First-principles data

Compound  Symmetry  Case  observed  Method  Remark  Result
Cd1 Mg2 S2 Se2 Zn1  C2/m  2 + 2 superlattice  -  r²SCAN  -  directionally averaged hole effective mass (harmonic mean) 0.489 m₀
S4 Se3 Sn4 Te1  P3m1  -  -  LDA  -  near-Fermi-level density of states (DOS, window half-width ≈ 0.4 eV) 0.171 states/eV per atom
Al2GeI2  -  sheet, two layers, parallel, I over I  -  r²SCAN+D3(BJ)  -  electron work function 4.48 eV
InGaPAs  Pmm2  1 + 1 superlattice  -  BLYP  -  bulk modulus B0 49 GPa
As1 Ga1 Sc1 V1  Pmn2_1  -  -  PET-OMAD-S (machine-learned potential)  -  mean atomic volume 16.1 Å^3/atom
Ba2 O6 Ti1 Zr1  Pmm2  -  Ba2 O6 Ti1 Zr1 (alloy, Pm-3m): band gap 3.3 eV (diffuse reflectance)  PBE0  -  calculated energy band gap 4.63 eV
stannic sulfide  -  atomically thin sheet, two layers, parallel, S over Sn  -  revPBE+D3  -  bilayer E_bind per unit area 0.317 J/m^2
InGaS2  -  sheet, two layers, parallel, S over a hollow  -  r²SCAN+D3(BJ)  -  length of lattice vector a 3.711 angstrom; mean distance to the closest neighbouring atom 2.429 angstrom; thickness excluding van der Waals radii 12.95 angstrom; vertical separation of the two layer centers 8.049 angstrom
Ge1 Hf1 Si1 Ti1  Pm  -  -  PET-MAD-S 1.6 (machine-learned potential)  -  bulk modulus B0 130 GPa
iron dibromide  -  atomically thin sheet, two layers, parallel, Br over Br  -  r²SCAN+rVV10  -  near-Fermi-level density of states (DOS, window half-width ≈ 0.2 eV) 0.836 states/eV per atom; spin polarization around the Fermi energy -100 %; maximum site-projected spin moment 3.579 μB; bilayer E_bind per unit area 0.137 J/m^2
Ca2 Cs1 Rb1 Te6 Y2  Amm2  1 + 1 superlattice  -  GGA-PBE  -  average distance from Rb to its 13 nearest neighbors 4.291 angstrom
In2 Mg1 N6 Si2 Zn1  P1  2 + 2 superlattice  -  r²SCAN  -  mean atomic volume 11.9 Å^3/atom
Se4 Ti1 W1  P-6m2  -  -  rev-vdW-DF2  -  near-Fermi-level density of states (DOS, window half-width ≈ 0.4 eV) 0.334 states/eV per atom
CuPt-ordered InAs0.5Sb0.5  -  -  -  AM05  -  near-Fermi-level density of states (DOS, window half-width ≈ 0.4 eV) 0.071 states/eV per atom
platinum disulphide  -  atomically thin sheet, two layers, parallel, S over S  -  r²SCAN+D3(BJ)+SOC  -  bilayer E_bind per unit area 0.223 J/m^2
NaLaTiSnO6  P4/mmm  2 + 2 superlattice  -  GGA-PBEsol  -  mean atomic volume 12.4 Å^3/atom
germanium carbide  -  atomically thin sheet, two layers, parallel, C over a hollow  -  LDA  doubtful  VBM depth below vacuum 4.86 eV
Al1 Co1 Cu1 Mn1  P4mm  -  -  r²SCAN  not the ground state  near-Fermi-level density of states (DOS, window half-width ≈ 0.4 eV) 0.322 states/eV per atom; spin polarization around the Fermi energy 5.65 %; maximum site-projected spin moment 3.681 μB
As1 In4 P1 Sb2  Pc  2 + 2 superlattice  -  AM05  -  mean atomic volume 31.3 Å^3/atom
ordered Cs0.5Na0.5Au  P4/mmm  -  -  MACE-MPA-0 (machine-learned potential)  -  heat of formation -0.26 eV/atom
tantalum disulphide  -  atomically thin sheet, two layers, turned 180°, S over Ta  -  r²SCAN  -  electron work function 6.09 eV
Cs1 Hf2 La1 O6  Amm2  -  -  MACE-MPA-0+D3(BJ) (machine-learned potential)  -  mean atomic volume 14.4 Å^3/atom
Cu1 Ni1  P4/nmm  2 + 2 superlattice  -  PET-OMat-S (machine-learned potential)  -  mean atomic volume 11.2 Å^3/atom
Ag  Fm-3m  -  volume 16.87 Å³/atom (diffraction)  r²SCAN+D4  -  mean atomic volume 17.0 Å^3/atom